Simulation summary

We ran AM05 on B2 cobalt monoaluminide [Pm3̄m] and found that its D(E) averaged from about 0.2 eV below to about 0.2 eV above EF is 0.434 states/eV per atom and its ⟨vF⟩ is 3.272 10⁵ m/s.
We ran DFT-LDA on Hf₂NbC₂N [P3m1] (same cell size and shape as Hf₂ZrC₂N) and found that its D(E) averaged from about 0.2 eV below to about 0.2 eV above EF is 0.279 states/eV per atom.
When TiZrC₂ [I4₁/amd] (same cell size and shape as HfZrC₂) is calculated with DFT (PBEsol), the D(E) averaged from about 0.2 eV below to about 0.2 eV above EF is 0.161 states/eV per atom.
We ran DFT (r2SCAN) on WC-type tantalum(IV) carbide and found that its D(E) averaged from about 0.2 eV below to about 0.2 eV above EF is 0.788 states/eV per atom and its ⟨vF⟩ is 3.804 10⁵ m/s.
We ran DFT (PBE) on Nb (columbium) (at 20 GPa) and found that its D(E) averaged from about 0.2 eV below to about 0.2 eV above EF is 1.328 states/eV per atom, its ⟨vF⟩ is 6.244 10⁵ m/s, its ħω_p (directional average) is 10.29 eV and its (ρλ)_avg over directions is 3.551 10⁻¹⁶ Ω m². Experiment gives Nb (Im-3m) at ambient pressure a plasma energy of 7.91 eV (from infrared Drude fit, optical) and a product of resistivity and mean free path of 3.72 10⁻¹⁶ Ω m² (the material constant of Mayadas et al.).
We ran DFT (PBE) on Pd (palladium) (at 8 GPa) and found that its D(E) averaged from about 0.2 eV below to about 0.2 eV above EF is 2.141 states/eV per atom, its ⟨vF⟩ is 2.879 10⁵ m/s, its Hill-averaged shear modulus GH is 53.46 GPa, its E_Hill is 148.0 GPa, its C11 is 251.9 GPa and its C12 is 192.6 GPa. As measured, Pd (Fm-3m) at ambient pressure has a shear modulus of 48.3 GPa and a C12 of 173.5 GPa (single crystal). As measured, Pd (fcc, Fm-3m) at ambient pressure has a Young's modulus of 121 GPa (293 K, dynamic) and a C11 of 227.1 GPa (298 K).
When HfNbC2 [P4/mmm] (on the lattice of TaNbC2) is calculated with DFT (r2SCAN), the D(E) averaged from about 0.2 eV below to about 0.2 eV above EF is 0.269 states/eV per atom and the ⟨vF⟩ is 7.758 10⁵ m/s.
We ran DFT (PBE) on Pt₂Al₃ [P3̄m1] (at 5 GPa) and found that its D(E) averaged from about 0.2 eV below to about 0.2 eV above EF is 0.177 states/eV per atom.
We ran LDA (VWN) on ZrPd₂Si₂ [I4/mmm] (same cell size and shape as ZrNi₂Si₂) and found that its D(E) averaged from about 0.2 eV below to about 0.2 eV above EF is 0.507 states/eV per atom.
We ran DFT (PBE) on Ni3CdN [Pm-3m] and found that its D(E) averaged from about 0.2 eV below to about 0.2 eV above EF is 0.642 states/eV per atom.
When MoZn₃ [P6₃/mmc] is calculated with DFT (PBE) (remark: doubtful), the D(E) averaged from about 0.2 eV below to about 0.2 eV above EF is 0.268 states/eV per atom.
We ran DFT (PBE) on AuCd-type MoPt (+1.5% equibiaxial strain in (010)) and found that its D(E) averaged from about 0.2 eV below to about 0.2 eV above EF is 0.751 states/eV per atom, its ⟨vF⟩ is 3.762 10⁵ m/s, its E(ε) − E(0) is 12.34 meV/atom and its mean in-plane stress σ∥ (positive = tensile) is 8.407 GPa.
When Na (elemental sodium) [Im3̄m] is calculated with DFT (PBEsol), the D(E) averaged from about 0.2 eV below to about 0.2 eV above EF is 0.458 states/eV per atom, the ⟨vF⟩ is 10.70 10⁵ m/s, the ħω_p (directional average) is 6.035 eV and the (ρλ)_avg over directions is 13.95 10⁻¹⁶ Ω m². Experiment gives Na (Im-3m) a plasma energy of 5.71 eV (bcc, optical).
When B2 AuZn [Pm3̄m] (uniaxial [111] strain of +0.5%) is calculated with PBE+D3, the D(E) averaged from about 0.2 eV below to about 0.2 eV above EF is 0.238 states/eV per atom, the ⟨vF⟩ is 15.22 10⁵ m/s, the ħω_p (directional average) is 9.409 eV, the free-carrier plasma energy in the ab plane is 9.381 eV, the Drude plasma energy ħω_p along the c axis is 9.465 eV and the (ρλ)_avg over directions is 8.241 10⁻¹⁶ Ω m².
When D022 TiAl3 [I4/mmm] (at 6 GPa) is calculated with DFT (PBE), the D(E) averaged from about 0.2 eV below to about 0.2 eV above EF is 0.421 states/eV per atom and the ⟨vF⟩ is 4.701 10⁵ m/s.
When NbPd₃ [I4/mmm] (same cell size and shape as NbNi₃) is calculated with DFT-LDA, the D(E) averaged from about 0.2 eV below to about 0.2 eV above EF is 0.367 states/eV per atom and the ⟨vF⟩ is 5.625 10⁵ m/s.